Computed values

r2SCAN predicts that GdY$_{3}$Au$_{4}$ (space group Pm) has a worst-axis ρ$_{0λ}$ of 30.6 ×10⁻¹⁶ Ω m².
r2SCAN predicts that ScZrAs$_{2}$ (space group I4$_{1}$/amd) has a Drude plasma frequency of 4.45 eV, an rms band velocity at the Fermi level of 6.13 ×10⁵ m/s, a ρλ of 16.4 ×10⁻¹⁶ Ω m², a smallest principal plasma frequency of 3.47 eV, a maximum Drude plasma frequency of 4.87 eV and a figure of merit ρλ along the optimal transport axis of 14.2 ×10⁻¹⁶ Ω m².
r²SCAN shifted to the HSE06 gap with spin–orbit coupling gives AsI$_{3}$ (space group P$\bar{3}$1m) a long-wavelength refractive index of 3.00, a clamped-ion dielectric permittivity ε(∞) of 9.00, a n at 589 nm of 3.77, a birefringence in the long-wavelength limit of 0.210, a Δn at 589 nm of 0.555 and an E$_{onset}$ (direct absorption, α = 1/μm) of 2.22 eV. As measured, AsI3 (R-3) has an electronic permittivity of 4.8 (in the basal plane). As measured, AsI3 (hexagonal, R-3) has a refractive index of 2.59 (at 589 nm, in the basal plane, approximate).
r²SCAN+rVV10 gives CrVSe$_{4}$ (space group P2/m) a worst-axis ρ$_{0λ}$ of 40.1 ×10⁻¹⁶ Ω m² and a current spin polarization of 0.0 %.
r2SCAN predicts that La$_{2}$Cu$_{15}$Zn$_{2}$ (space group R$\bar{3}$m) has a NN Cu–Cu separation of 2.47 angstrom, a NN Zn–Zn separation of 2.51 angstrom and a shortest La–Cu distance of 3.07 angstrom.
r2SCAN predicts that Na6BiF12 (space group P-1) has a DOS effective mass m$_{d}$* of the conduction band of 17 m0, a N$_{C}$ (300 K) of 1.8e+21 cm^-3, a CB1–CB2 separation within the CBM spin channel of 0.36 eV, an E$_{CBM}$(opposite spin) − E$_{CBM}$ of 0.39 eV, a DOS effective mass m*$_{DOS}$ (holes) of 22 m0 and an effective density of states in the valence band at 300 K of 2.6e+21 cm^-3.
r2SCAN predicts that Li$_{7}$P$_{3}$S$_{11}$ (space group P$\bar{1}$) has a shear modulus of 10.8 GPa, an E of 28.3 GPa, a transverse contraction ratio of 0.31, a D$_{calc}$ of 1.93 g/cc, a bulk modulus of 24.4 GPa and an A^U of 1.1.
r²SCAN shifted to the HSE06 gap predicts that NaLi$_{3}$BaB$_{6}$O$_{12}$ (space group R$\bar{3}$) has an E$_{onset}$ (direct absorption, α = 1/μm) of 7.78 eV, a computed absorption onset energy minus bandgap of 0.62 eV, an E$_{onset}$ (direct absorption, α = 10/μm) of 8.33 eV, a direct absorption coefficient at 589 nm of 0.00 per μm and an ideal solar conversion efficiency of a 0.5 micron thick PV cell without phonon-assisted absorption of 0.0 %.
r2SCAN predicts that LaNiIrSnP (space group P4/nmm) has a lanthanum 5d occupation number per atom of 2.4, a normalized first moment of the occupied La 5d projected density of states about E$_{F}$ of -3.02 eV, a lanthanum 4f occupation number per atom of 0.2, a normalized first moment of the occupied La 4f projected density of states about E$_{F}$ of -2.11 eV, a nickel 3d occupation number per atom of 8.9 and a normalized first moment of the occupied Ni 3d projected density of states about E$_{F}$ of -2.07 eV.
r2SCAN predicts that YHPo (space group P$\bar{6}$m2) has a computed direct band gap of 1.87 eV and a computed band gap with SOC of 1.37 eV.
HSE06 gives C-type Pr$_{2}$O$_{3}$ (remark: 4f levels left out) a computed electronic band gap of 5.0 eV. When Pr2O3 (phase not stated) is measured, the band gap is 3.8 eV.
r2SCAN predicts that TiTa6W2 (space group C2/m) has a spectral reflectance R(λ) at 450 nm of 48 %, a spectral reflectance R(λ) at 550 nm of 47 %, a spectral reflectance R(λ) at 633 nm of 52 % and a spectral reflectance R(λ) at 650 nm of 53 %.
r²SCAN+rVV10 gives C$_{14}$H$_{12}$CuN$_{8}$S$_{2}$ (space group C2/c) a formation energy from the elements of 0.0 eV/atom.
r2SCAN predicts that Sc$_{6}$SnAs$_{2}$Te$_{3}$ (space group C2/m) has a scandium 3d occupation number per atom of 1.8, a normalized first moment of the occupied Sc 3d projected density of states about E$_{F}$ of -2.72 eV, a tin 5s occupation number per atom of 1.4, a normalized first moment of the occupied Sn 5s projected density of states about E$_{F}$ of -7.66 eV, a tin 5p occupation number per atom of 3.4 and a normalized first moment of the occupied Sn 5p projected density of states about E$_{F}$ of -2.01 eV.
r²SCAN with spin–orbit coupling gives CsCeAgSe$_{3}$ (space group P2$_{1}$/m) a spin splitting ΔE$_{VB}$ of 0.00 meV, a k-linear spin-splitting coefficient of the valence band of 0.00 eV Å, a conduction-band spin splitting Δ$_{c}$ of 0.00 meV and a spin-splitting parameter α of the conduction band of 0.00 eV Å.
r2SCAN gives Li7US6 (space group R3, no. 146) a net magnetization of 0.0 μB per atom.